First-principles data

Formula	Symmetry	Case	Theory	Remark	Magnetic moment [μ_B/atom]	lab value
cadmium lanthanum manganese oxide CdLa2MnO6	R-3	keeping the MgLa2MnO6 lattice	B3LYP	-	0.3	-
CdMnSSe	Pmm2	-	r²SCAN	-	1.2	-
Fe5Ga3	Cmmm	-	GGA-PBEsol	-	1.0	-
EuZnSbF	P4/nmm	-	r²SCAN	-	1.7	-
uranium bismuth nitride U2BiN2	I4/mmm	+2.4% biaxial strain in (001), no Poisson relaxation	GGA-PBEsol	-	0.6	-
lead manganese cadmium fluoride PbMnCdF6	P312	-	HSE	-	0.6	-
hafnium zirconium chromium nitride Hf3Zr2CrN6	P2/m	+2% strain along the [100] axis, no transverse cell relaxation	r²SCAN	-	0.2	-
lanthanum zinc nickel oxide La4ZnNi3O10	P-1	-	r²SCAN	-	0.2	-
intermetallic MnCo3	P63/mmc	biaxially strained by +1% in the (0001) plane	r2SCAN-L	-	0.7	unstrained Co0.75Mn0.25 (alloy, Fm-3m): saturation moment per atom 0.5 μB (magnetisation)
intermetallic RhCo3	P-6m2	keeping the FeCo3 lattice	MVS	-	1.5	-
cubic perovskite SrFeO3	-	biaxially strained by -1% in the (111) plane	HSE	-	0.8	unstrained SrFeO3 (Pm-3m): saturation moment per atom 0.7 μB (in a saturating field, 4 K, pulsed-field magnetization along [111])
vanadium palladium silicide VPd5Si	P4/mmm	-	GGA-PBEsol	-	0.2	-
manganese cobalt bismuth sulfide MnCo2Bi3S6	C2/m	-	GGA-PBEsol	-	0.2	-
hafnium zirconium vanadium sulfide HfZrVS6	P3m1	-	GGA-PBEsol	-	0.1	-
MoSbF6	R-3	-	PBEsol+U	-	0.4	-
VAg3	Pm-3m	-	HSE	-	0.9	-
RbAgRuCl6	P312	-	r²SCAN	-	0.2	-
Ce2CoGe	P21/m	on the lattice of Ce2IrGe	GGA-PBEsol	-	0.1	-
intermetallic Co2Ni2Cu3	Imm2	pressure: 8 GPa	optB88-vdW	-	0.6	-
intermetallic TaPtCoZn	F-43m	-	MN12-SX	not the ground state	0.5	-
intermetallic CoIr4Zn	P4/mmm	keeping the CoPt4Zn lattice	SCAN+rVV10	-	0.3	-
intermetallic PtFe6Ni7	P4/mmm	-	GGA-PBEsol	-	1.4	-
manganese chromium tin sulfide Mn2CrSnS6	R3	-	GAM	-	1.2	-
ZnCoC4N4Se4	I-4	-	r²SCAN	-	0.2	-